First-principles data

* CaO (space group P6<sub>3</sub>/mmc), temperature: 300, bands: hse06, doping: 19: Boltzmann transport with scattering in proportion to the density of states (r²SCAN's bands fitted to HSE06's, with spin-orbit coupling) S (n<sub>e</sub> = 10¹⁹ cm⁻³, T = 300 K, τ⁻¹ ∝ DOS) -309 μV K⁻¹, S (p = 10¹⁹ cm⁻³, T = 300 K, 1/τ ∝ DOS) 239 μV K⁻¹
* Cu<sub>2</sub>SiSeS<sub>2</sub> (space group Imm2): r2SCAN DOS effective mass of electrons m<sub>de</sub> 0.841 m_0, m*<sub>e</sub> along the lightest axis 0.159 m_0, largest principal value of the conduction-band effective mass tensor 1.59 m_0, splitting between the lowest and next conduction bands at the conduction band minimum 1.81 eV, density of states effective mass of holes m<sub>dh</sub> 2.083 m_0, smallest principal effective mass of holes 0.375 m_0
* Zn<sub>4</sub>SI<sub>6</sub> (space group R3): r²SCAN+rVV10 formation energy from the elements -0.71 eV per atom
* MgS (space group P63/mmc): HSE06 theoretical E<sub>g</sub> (direct) 4.04 eV
* Ho6BiSbO6 (space group Cm), temperature: 300: r2SCAN LTC in the direction of easiest heat flow at room temperature from the phonon Boltzmann equation at the r2SCAN level 2.16 W m-1 K-1, r2SCAN-BTE orientationally averaged lattice thermal conductivity at room temperature in the isotopically pure limit 1.70 W m-1 K-1, four-phonon contribution to the total scattering rate of heat-carrying phonons at room temperature (BTE, r2SCAN) 18 %, phonon mean free path at which the normalized cumulative κ<sub>L</sub> reaches 0.5 (BTE with r2SCAN, T = 300 K) 19.3 nm, κ<sub>L</sub> along a at room temperature (BTE, r2SCAN) 1.59 W m-1 K-1, lattice contribution to the thermal conductivity along b at room temperature (Boltzmann transport, r2SCAN meta-GGA) 2.16 W m-1 K-1
* Nb6PdAu (space group Pm-3): r²SCAN+rVV10 formation energy from the elements -0.15 eV per atom
* BiOF (space group Pnma): G0W0 with spin-orbit coupling theoretical band-gap energy 4.49 eV; vs expt.: BiOF (P4/nmm): band gap 3.6 eV (direct)
* Sc2TcCu (space group P4/mmm): r2SCAN formation energy from the elements -0.25 eV per atom
* Li2SrHfF8 (space group I-4): HSE06 theoretical band-gap energy 9.46 eV
* HfPbS<sub>3</sub> (space group Pnma): r²SCAN+rVV10 mean effective mass m* of the heavier charge carrier 1.00 m_0
* α-AlLiO<sub>2</sub>: r2SCAN ε<sub>inf</sub> 2.91, lowest optical phonon frequency ω<sub>opt</sub>(Γ) 254 1/cm, highest Γ-point phonon frequency including LO–TO splitting 854 1/cm
* Cu1 Nd2 Rb1 S4 (space group Cmcm): r2SCAN atomic volume 25.3 Å³/atom; vs expt.: volume 24.82 Å³/atom (diffraction)
* MoO<sub>3</sub>·H<sub>2</sub>O (space group Cmc2<sub>1</sub>): r2SCAN ε<sub>inf</sub> 4.28
* InOBr (space group Pmmn): r²SCAN+rVV10 (remark: without LO-TO splitting) highest-frequency Γ mode without LO–TO splitting 631 1/cm
* Al<sub>2</sub>Y (space group Fd-3m): r2SCAN electron-phonon resistivity at 300 K 28.5 micro-ohm cm
* Cu<sub>3</sub>Ta<sub>4</sub> (space group P6/mmm): r2SCAN atomic volume 15.1 Å³/atom
* AgMoO<sub>6</sub>As (space group Pna2<sub>1</sub>): r2SCAN ρ 5.04 g/cm³, energy above the convex hull of competing phases 0 meV atom⁻¹, E<sub>coh</sub> 4.63 eV per atom
* LiSn3 (space group Pm-3m): isotropic Eliashberg theory in r²SCAN r2SCAN superconducting transition temperature from isotropic Eliashberg theory 8.9 K
* SrAl2Se4 (space group Cccm): r2SCAN formation energy from the elements -1.48 eV per atom
* Al<sub>3</sub>K<sub>4</sub>Si<sub>3</sub>O<sub>12</sub>Cl sodalite: r2SCAN ρ 2.28 g/cm³, energy above the convex hull of competing phases 3 meV atom⁻¹, E<sub>coh</sub> 5.72 eV per atom
* ZnAuGe (space group F-43m): r2SCAN a* minus b* in the CIE L*a*b* colour space 16
* ZrCu<sub>2</sub>Br<sub>6</sub> (space group R-3): r²SCAN+rVV10 atomic volume 26.8 Å³/atom
* monoclinic ZrO<sub>2</sub>: r2SCAN theoretical band-gap energy 4.16 eV; vs expt.: band gap 5.5 eV
* InPt<sub>2</sub>Sb (space group P-6m2): PBEsol phonon-limited resistivity along the most conductive direction at room temperature, including spin-orbit coupling 8.67 micro-ohm cm, ratio of the largest to the smallest principal resistivity with spin-orbit coupling (SOC) 2.99, electrical resistivity due to phonon scattering at 77 K in the Ziman approximation, with spin-orbit interaction 2.31 micro-ohm cm, phonon-limited (1/ρ)(dρ/dT) at room temperature (with SOC) 0.345 % per K, Drude electron collision time at room temperature with spin-orbit effects included 11.1 fs, plasma frequency (PBEsol+SOC) 6.29 eV